DFT results

[r2SCAN] orthorhombic Sr3Al2Ge2 in Immm: electron-phonon resistivity at 300 K = 64 μΩ-cm
[HSE06 with spin-orbit coupling] rhombohedral Te3Se3 in R-3: theoretical electronic band gap = 1.6 eV [measured: Se0.5Te0.5 (alloy, P3121): optical gap = 0.75 eV (approximate, nominal composition, optical absorption)]
[r2SCAN, from the optical spectrum] cubic SrCuO3: free-carrier plasma frequency ωp = 4.86 eV
[Boltzmann equation in r2SCAN] monoclinic Tl2AgAl3Si3O12 in Cc, temperature: 300: average κL at 300 K (BTE, r2SCAN) = 1.05 W m⁻¹ K⁻¹, r2SCAN BTE phonon thermal conductivity κph in the direction of poorest heat conduction at 300 K = 0.99 W m⁻¹ K⁻¹, r2SCAN Boltzmann-transport lattice thermal conductivity anisotropy (highest/lowest direction) at 300 K = 1.12, mean phonon Γ/ω (r2SCAN, 300 K) = 3.7 %, fraction of the phonon thermal conductivity carried by interband tunneling at 300 K (r2SCAN BTE) = 46.20 %
[r2SCAN+U] Nd3Ni2Ta3O14 in C2: mean atomic volume = 13 Å3/atom
[Boltzmann equation in PET-MAD, on a structure that the potential relaxed and DFT didn't] YPO4 in P6222, temperature: 300: wave-like tunneling fraction of κL at 300 K from the Boltzmann transport equation with a machine learning potential = 11.02 %, τ_4ph⁻¹/τ_tot⁻¹ for heat-carrying phonons at T = 300 K (machine-learned potential, Boltzmann equation) = 10.5 %, phonon MFP at 50% of cumulative κL at 300 K from the Boltzmann transport equation with an MLIP = 13.3 nm, a-axis lattice thermal conductivity at 300 K (BTE, machine-learned potential) = 2.60 W m⁻¹ K⁻¹, lattice thermal conductivity along the b axis at 300 K from the Boltzmann transport equation with a machine-learning potential = 2.60 W m⁻¹ K⁻¹, c-axis phonon thermal conductivity κph at T = 300 K (Boltzmann transport equation, MLFF) = 4.42 W m⁻¹ K⁻¹ [measured: YPO4 (I41/amd): thermal conductivity = 12.02 W/(m K) (polycrystal, 98% dense, 293 K, from thermal diffusivity and specific heat)]
[r2SCAN+U] monoclinic TlPbCo2GeO4(PO4) in P2_1: mean atomic volume = 15 Å3/atom
[linear response in r2SCAN] hexagonal Y2AgSi3 in P-6m2, spin-orbit: if heavy: electron-phonon coupling strength = 0.54
[r2SCAN] rhombohedral HfTiSn2O6 in R-3: mean atomic volume = 13 Å3/atom
[r2SCAN] orthorhombic ordered Ge0.75Si0.25O2 in Pmmm, temperature: 300: c-axis lattice thermal conductivity at 300 K from the Boltzmann transport equation with r2SCAN = 52.54 W m⁻¹ K⁻¹
[r2SCAN+U] monoclinic Ga2Ti3V2O12 in C2/m: site magnetic moment (max.) = 1.51 μ_B, net magnetization = 0.00 T, energy of the lowest non-ferromagnetic order relative to the ferromagnetic state = -5 meV per magnetic atom
[the Boltzmann equation for a metal (r2SCAN, scaled by Ziman's formula, with PBEsol's spin-orbit correction)] rhombohedral Ti2SiTe2 in R-3m, spin-orbit: if heavy: Ziman resistivity ρe-ph at T = 77 K (r²SCAN plus SOC correction, if any) = 5.49 μΩ-cm
[r2SCAN+U] Fe3Ge2O8 in C2/m: mean atomic volume = 12 Å3/atom [measured: Fe3Ge2O8 (P21/c): volume = 11.06 Å³/atom (diffraction)]
[the Boltzmann equation for a metal (r2SCAN, scaled by Ziman's formula, with PBEsol's spin-orbit correction)] orthorhombic HfTiN in Cmmm: Ziman resistivity ρe-ph at T = 77 K (r²SCAN plus SOC correction, if any) = 3.22 μΩ-cm
[r2SCAN] CaGa2N2 in P63/mmc: magnetic moment = 0.0 μ_B/atom
[r2SCAN] tetragonal Ti11N20 in P4/mmm: highest Γ-point phonon frequency without LO–TO splitting = 2175 cm-1, lowest optical phonon frequency = 118 cm-1, RMS phonon frequency = 584 cm-1